First-principles data

## defect chalcopyrite ZnGa2S4 [I-4]
r2SCAN+rVV10 results
r2SCAN-BTE phonon thermal conductivity at 300 K, maximised over all directions: 17.59 W/(m K)

## Zn2Si2BiAs3 [C2, no. 5]
DFT (r2SCAN) results
r2SCAN-BTE phonon thermal conductivity at 300 K, maximised over all directions: 11.39 W/(m K)

## Cu2ZnGeTe2S2 [C2]
r2SCAN+rVV10 results
r2SCAN-BTE phonon thermal conductivity at 300 K, maximised over all directions: 7.19 W/(m K)

## Zn3BeTe4 [P-43m]
r2SCAN+rVV10 results
r2SCAN-BTE phonon thermal conductivity at 300 K, maximised over all directions: 16.45 W/(m K)

## MnIrO4 [Cmmm, no. 65], temperature: 300
DFT (r2SCAN) results
remark: without scattering by electrons or spins; metallic, and in good metals electrons carry most of the heat; the lattice part leaves out scattering by electrons, so may be too high
r2SCAN-BTE phonon thermal conductivity at 300 K, maximised over all directions: 61.00 W/(m K)
isotopically pure average lattice thermal conductivity at 300 K (r2SCAN, BTE): 41.21 W/(m K)
lattice thermal conductivity along the a axis at 300 K from the Boltzmann transport equation with r2SCAN: 28.17 W/(m K)
κL along b at 300 K (r2SCAN, phonon BTE): 33.55 W/(m K)
c-axis phonon thermal conductivity κph at T = 300 K (Boltzmann transport equation, r²SCAN meta-GGA): 61.00 W/(m K)

## Ba3SbBO3 [P63/mmc, no. 194]
DFT (r2SCAN) results
r2SCAN-BTE phonon thermal conductivity at 300 K, maximised over all directions: 1.91 W/(m K)

## InSnO3 [P-31m, no. 162]
DFT (r2SCAN) results
r2SCAN-BTE phonon thermal conductivity at 300 K, maximised over all directions: 24.79 W/(m K)

## CuAu-I ordered InGaAs2
DFT (r2SCAN) results
r2SCAN-BTE phonon thermal conductivity at 300 K, maximised over all directions: 22.15 W/(m K)
increase in κL from natural abundance to isotopically pure at 300 K in r2SCAN: 0.51 %

## Zn3BeS4 [R3m, no. 160]
r2SCAN+rVV10 results
r2SCAN-BTE phonon thermal conductivity at 300 K, maximised over all directions: 21.25 W/(m K)

## LaY3S6 [P21/m]
r2SCAN+rVV10 results
r2SCAN-BTE phonon thermal conductivity at 300 K, maximised over all directions: 5.13 W/(m K)

## HfTeSe4 [P2/m, no. 10]
r2SCAN+rVV10 results
r2SCAN-BTE phonon thermal conductivity at 300 K, maximised over all directions: 6.05 W/(m K)

## Ca5CrN5 [C2/m, no. 12]
r2SCAN+rVV10 results
r2SCAN-BTE phonon thermal conductivity at 300 K, maximised over all directions: 4.42 W/(m K)

## Mg2Si2SbP3 [C2, no. 5]
DFT (r2SCAN) results
r2SCAN-BTE phonon thermal conductivity at 300 K, maximised over all directions: 14.59 W/(m K)

## KSb2Se4 [P-1, no. 2]
r2SCAN+rVV10 results
r2SCAN-BTE phonon thermal conductivity at 300 K, maximised over all directions: 0.84 W/(m K)

## Zn4Te3S [R3m, no. 160]
DFT (r2SCAN) results
r2SCAN-BTE phonon thermal conductivity at 300 K, maximised over all directions: 6.51 W/(m K)

## lakargiite (calcium zirconium trioxide)
DFT (r2SCAN) results
r2SCAN-BTE phonon thermal conductivity at 300 K, maximised over all directions: 4.65 W/(m K)

## MgZn2S3 [Cmc21, no. 36]
DFT (r2SCAN) results
r2SCAN-BTE phonon thermal conductivity at 300 K, maximised over all directions: 16.80 W/(m K)
increase in κL from natural abundance to isotopically pure at 300 K in r2SCAN: 2.95 %

## zinc-blende cadmium(II) selenide [F-43m, no. 216]
r2SCAN+rVV10 results
r2SCAN-BTE phonon thermal conductivity at 300 K, maximised over all directions: 7.07 W/(m K)

## tricalcium tellurate [R-3, no. 148]
DFT (r2SCAN) results
r2SCAN-BTE phonon thermal conductivity at 300 K, maximised over all directions: 9.16 W/(m K)

## Al2TeSe2 [I41md, no. 109]
r2SCAN+rVV10 results
r2SCAN-BTE phonon thermal conductivity at 300 K, maximised over all directions: 3.97 W/(m K)

## rutile tin(IV) oxide [P42/mnm, no. 136]
DFT (r2SCAN) results
r2SCAN-BTE phonon thermal conductivity at 300 K, maximised over all directions: 59.88 W/(m K)

## Ti3Sn7O20 [Cmmm, no. 65]
DFT (r2SCAN) results
r2SCAN-BTE phonon thermal conductivity at 300 K, maximised over all directions: 18.60 W/(m K)
increase in κL from natural abundance to isotopically pure at 300 K in r2SCAN: 2.26 %

## Sc2TeS2 [Immm]
r2SCAN+rVV10 results
r2SCAN-BTE phonon thermal conductivity at 300 K, maximised over all directions: 8.01 W/(m K)

## Cd4Se3S [I-42m, no. 121], temperature: 300
r2SCAN+rVV10 results
r2SCAN-BTE phonon thermal conductivity at 300 K, maximised over all directions: 5.69 W/(m K)
isotopically pure average lattice thermal conductivity at 300 K (r2SCAN, BTE): 5.76 W/(m K)
r2SCAN BTE 4ph share of heat-carrying phonon scattering at T = 300 K: 41.4 %
mean free path above which phonons carry half of the heat at 300 K (Boltzmann transport, r²SCAN): 165.3 nm
lattice thermal conductivity along the a axis at 300 K from the Boltzmann transport equation with r2SCAN: 5.69 W/(m K)
κL along b at 300 K (r2SCAN, phonon BTE): 5.69 W/(m K)

## MgZn2Se3 [Cmc21, no. 36], temperature: 300
DFT (r2SCAN) results
r2SCAN-BTE phonon thermal conductivity at 300 K, maximised over all directions: 12.80 W/(m K)
isotopically pure average lattice thermal conductivity at 300 K (r2SCAN, BTE): 12.31 W/(m K)
r2SCAN BTE 4ph share of heat-carrying phonon scattering at T = 300 K: 15.3 %
mean free path above which phonons carry half of the heat at 300 K (Boltzmann transport, r²SCAN): 161.7 nm
lattice thermal conductivity along the a axis at 300 K from the Boltzmann transport equation with r2SCAN: 10.99 W/(m K)
κL along b at 300 K (r2SCAN, phonon BTE): 11.72 W/(m K)
measured: MgZn2Se3 (alloy, P63mc): thermal conductivity 2.287 W/(m K) (295 K, photopyroelectric calorimetry)

## ilmenite-type zinc tin trioxide
DFT (r2SCAN) results
r2SCAN-BTE phonon thermal conductivity at 300 K, maximised over all directions: 7.61 W/(m K)

## Sr4Ta2O9 [P-3c1, no. 165]
DFT (r2SCAN) results
r2SCAN-BTE phonon thermal conductivity at 300 K, maximised over all directions: 2.07 W/(m K)

## Ca5Sn2As6 [Pbam]
r2SCAN+rVV10 results
r2SCAN-BTE phonon thermal conductivity at 300 K, maximised over all directions: 2.08 W/(m K)
gain in phonon thermal conductivity at 300 K on removing isotope scattering (r2SCAN with a dispersion correction): 0.84 %

## Hf3SnO8 [P1, no. 1], temperature: 300, grain: 20
DFT (r2SCAN) results
r2SCAN-BTE phonon thermal conductivity at 300 K, maximised over all directions: 7.67 W/(m K)
isotopically pure average lattice thermal conductivity at 300 K (r2SCAN, BTE): 6.91 W/(m K)
r2SCAN BTE 4ph share of heat-carrying phonon scattering at T = 300 K: 4.5 %
mean free path above which phonons carry half of the heat at 300 K (Boltzmann transport, r²SCAN): 44.4 nm
lattice thermal conductivity along the a axis at 300 K from the Boltzmann transport equation with r2SCAN: 7.41 W/(m K)
κL along b at 300 K (r2SCAN, phonon BTE): 7.39 W/(m K)

## SrGa(BO3)F2 [P-62c]
DFT (r2SCAN) results
r2SCAN-BTE phonon thermal conductivity at 300 K, maximised over all directions: 1.63 W/(m K)

## pseudobrookite-type Sc2TiO5, temperature: 300
DFT (r2SCAN) results
r2SCAN-BTE phonon thermal conductivity at 300 K, maximised over all directions: 9.78 W/(m K)
isotopically pure average lattice thermal conductivity at 300 K (r2SCAN, BTE): 9.26 W/(m K)
r2SCAN BTE 4ph share of heat-carrying phonon scattering at T = 300 K: 7.5 %
mean free path above which phonons carry half of the heat at 300 K (Boltzmann transport, r²SCAN): 44.3 nm
lattice thermal conductivity along the a axis at 300 K from the Boltzmann transport equation with r2SCAN: 9.64 W/(m K)
κL along b at 300 K (r2SCAN, phonon BTE): 8.32 W/(m K)

## Ba2ZnS3 [Pnma, no. 62]
DFT (r2SCAN) results
r2SCAN-BTE phonon thermal conductivity at 300 K, maximised over all directions: 2.14 W/(m K)